Formula & Space group & Case & Method & Remark & Result & experiment \\
\hline
GaAl3N4 & Pm & Pm order with 42% unlike pairs & r2SCAN meta-GGA & - & E − E(Pm order, 38% unlike pairs) 0.146 meV atom⁻¹ & - \\
hexagonal WC & - & - & DFT (PBE) & without LO-TO splitting & ω_max(Γ) 606 cm⁻¹ & - \\
rutile GeO2 & - & +2.4% biaxial strain in the (001) plane & GW (G₀W₀@PBE) & - & calculated bandgap energy 2.9 eV & unstrained GeO2 (rutile, P42/mnm): band gap = 4.68 eV \\
GaMgLi2 & P6_3/mmc, No. 194 & - & DFT (PBEsol) & - & ΔHf -0.2 eV atom⁻¹ & - \\
NbWCN & Pm, No. 6 & - & r2SCAN meta-GGA & - & electronic density of states near the Fermi level (within about 0.2 eV) 0.473 states/eV per atom & - \\
SnTiMn2O6 & R3, No. 146 & on the lattice of Mn2ZrSnO6 & PBE+U & - & maximum spin magnetic moment on a single atom 4.508 μB & - \\
Zn2MgTe3 & Imm2, No. 44 & +3% biaxial strain in the (001) plane & DFT (PBE) & - & effective mass of electrons 0.11 m₀ & - \\
LiInO2 & P63/mmc & - & r2SCAN meta-GGA & doubtful & hole eff. mass (directional harmonic avg.) 1.831 m₀ & - \\
MgGeN2 & R3m & +1.6% biaxial strain in the (0001) plane & MACE-MPA-0+D3(BJ) (machine-learned potential) & - & V/N 13 Å³ per atom & - \\
Fe3Na2P2Cl2 & C2/c, No. 15 & - & PET-OMat-S (machine-learned potential) & without LO-TO splitting & ω_max(Γ) 390 cm⁻¹ & - \\
Al2B2N3Sb & P3m1, No. 156 & - & DFT (PBEsol) & - & V/N 11 Å³ per atom & - \\
Ni3Ru2Ta2Si8 & R3m, No. 160 & - & MACE-MPA-0 (machine-learned potential) & - & V/N 15 Å³ per atom & - \\
Mg17NiZn11 & Cm & - & DFT (PBE) & - & maximum spin magnetic moment on a single atom 0.000 μB & - \\
ordered ZnS0.5Se0.5 & F-43m, No. 216 & - & HSE06 hybrid DFT & doubtful: it includes the strain energy of another functional's geometry & energy relative to the ordered R3m structure -0.054 meV atom⁻¹ & - \\
ordered Sn0.25Ge0.25Si0.5O2 & Cmm2, No. 35 & +3.6% uniaxial strain along [100] & DFT (PBEsol) & - & a-axis length 6.349 Å; lattice parameter b 6.299 Å; cell length c 5.701 Å; theoretical density 5.470 g cm⁻³; mean nearest-neighbour (NN) spacing 1.815 Å; minimum distance from Si to its nearest neighbors 1.778 Å & - \\
ZnCaO2 & P-4m2, No. 115 & +0.75% biaxial strain in the (001) plane & DFT (PBEsol) & - & out-of-plane strain ε⊥ for the (001) orientation -1.879 % & - \\
Fe2Ti4CN & P-3m1, No. 164 & - & DFT (PBEsol) & - & theoretical density 5.938 g cm⁻³; mean nearest-neighbour (NN) spacing 2.193 Å; a-axis length 2.924 Å; cell length c 12.43 Å; average Fe-site bond length (12 nearest neighbors) 2.724 Å & - \\
PtIrMoW & Pmm2, No. 25 & - & r2SCAN meta-GGA & - & a-axis length 2.757 Å; lattice parameter b 4.468 Å; cell length c 4.880 Å; theoretical density 18.43 g cm⁻³; mean nearest-neighbour (NN) spacing 2.741 Å; minimum distance from Mo to its nearest neighbors 2.736 Å & - \\
Ti7TaSi8 & Pmmm, No. 47 & - & DFT-LDA & - & calculated bandgap energy 0.0 eV & - \\
TaYO4 & P2_1, No. 4 & -2% biaxial strain in the (001) plane & revPBE & - & hole eff. mass (directional harmonic avg.) 1.742 m₀ & - \\
InPt5As & P4/mmm, No. 123 & - & r2SCAN meta-GGA & doubtful: it includes the strain energy of another functional's geometry & ΔHf -0.4 eV atom⁻¹ & - \\
FeBi2ScO6 & R3, No. 146 & -0.5% biaxial strain in the (0001) plane & DFT (PBE) & - & total magnetic moment per atom 0.5 μB/atom & - \\
HfCuBaO4 & I4mm, No. 107 & at 8 GPa & PET-OMAD-S (machine-learned potential) & - & V/N 12 Å³ per atom & - \\
BaSrHfSnO6 & Pmmm & - & DFT (PBEsol) & doubtful & hole eff. mass (directional harmonic avg.) 1.158 m₀ & - \\
ScC2 & P6/mmm & - & DFT (PBEsol) & - & in-plane ρλ product 8.029 10⁻¹⁶ Ω m²; (ρλ)_c 5.581 10⁻¹⁶ Ω m² & - \\
TiO2(B) & - & - & HSE06 hybrid DFT & - & calculated bandgap energy 4.3 eV & band gap = 3.0 eV (TiO2 (B), n-type) \\
NiCo3Fe2 & Cm, No. 8 & - & EAM (force field) & - & bulk elastic modulus 172 GPa & - \\
Y2PCl3 & P4/mmm, No. 123 & +1% uniaxial strain along [110] & DFT (PBEsol) & - & a-axis length 5.487 Å; cell length c 5.229 Å; theoretical density 3.324 g cm⁻³; mean nearest-neighbour (NN) spacing 2.658 Å; minimum distance from Y to its nearest neighbors 2.615 Å; d_max from Y to its first coordination shell 2.744 Å & - \\
ordered Si0.5Ge0.5 & R-3m, No. 166 & - & HSE06@PBE & - & calculated direct gap Eg,dir 0.980 eV & - \\
wurtzite InSb & - & +1% biaxial strain in the (0001) plane & DFT (PBEsol) & without LO-TO splitting & ω_max(Γ) 171 cm⁻¹ & unstrained InSb (F-43m): highest zone-centre phonon = 184.8 cm⁻¹ \\
rhombohedral CoMnLa2O6 & - & - & PET-OMat-S (machine-learned potential) & - & Hill-averaged shear modulus GH 60.97 GPa; Young's modulus (Voigt–Reuss–Hill average) 161.3 GPa; stiffness matrix element C11 241.0 GPa; stiffness matrix element C12 129.2 GPa; stiffness matrix element C13 96.24 GPa; stiffness matrix element C33 241.4 GPa & - \\
ReVS4 & P-6m2, No. 187 & +1.5% biaxial strain in the (0001) plane & PBE+D3(BJ) & - & a-axis length 3.180 Å; cell length c 11.38 Å; theoretical density 6.090 g cm⁻³; mean nearest-neighbour (NN) spacing 2.367 Å; minimum distance from Re to its nearest neighbors 2.390 Å; d_max from Re to its first coordination shell 2.390 Å & - \\